{"formula": "Hg₂S₃TeZn₂", "sg": "Pm", "case": "bromine-on-tellurium substitution (Br_{Te}) (next to 3 Hg and 1 Zn), 1 in 4", "xc": "DFT-r2SCAN", "cell parameter a [angstrom]": 7.127, "unit-cell edge length b [angstrom]": 4.063, "length of lattice vector c [angstrom]": 13.71, "mean distance between the dopant and its 4 nearest neighbours [angstrom]": 2.834, "change in cell volume per atom [%]": 0.029}
{"formula": "TiAl", "sg": "I41/amd", "xc": "DFT-r2SCAN", "calculated band gap [eV]": 0.00, "experiment": "TiAl (P4/mmm): band gap = 0 eV (metallic, no gap)"}
{"formula": "Ni₄O₈Sr", "sg": "R3̄m", "case": "cobalt-on-nickel substitution (Co_{Ni}) (site 1 of 2), 25% Co", "xc": "LDA+U", "density of states within about 0.4 eV of the Fermi energy [states/eV per atom]": 0.281, "spin polarization P close to the Fermi level [%]": 99.86, "M_tot per cell [μ_B]": 1, "largest single-site spin moment (m_max) [μ_B]": 0.541}
{"formula": "C₂InZnZr₄(112̄0) surface", "sg": "P6̄m2", "case": "8.3 Å film", "xc": "r2SCAN+D3(BJ)", "calculated band gap [eV]": 0.00}
{"formula": "CaLa2Zn3", "sg": "P4/mmm", "case": "neutral Zn-on-La antisite, 24-atom cell", "xc": "DFT-HSE06", "density of states within about 0.4 eV of the Fermi energy [states/eV per atom]": 0.645}
{"formula": "TaWSSe3", "sg": "P-3m1", "case": "I substituting for Se (site 2 of 3), 1 in 18", "xc": "DFT-r2SCAN", "density of states within about 0.4 eV of the Fermi energy [states/eV per atom]": 0.312}
{"formula": "V4GeSiN2", "sg": "P-6m2", "case": "(11-20) surface, 5.9 Å film", "xc": "HSE12s", "work function φ [eV]": 4.21}
{"formula": "AgAu₂In₂Sn", "sg": "P4̄m2", "case": "zinc-on-gold substitution (Zn_{Au}), 1 in 8", "xc": "DFT-r2SCAN", "density of states within about 0.4 eV of the Fermi energy [states/eV per atom]": 0.339}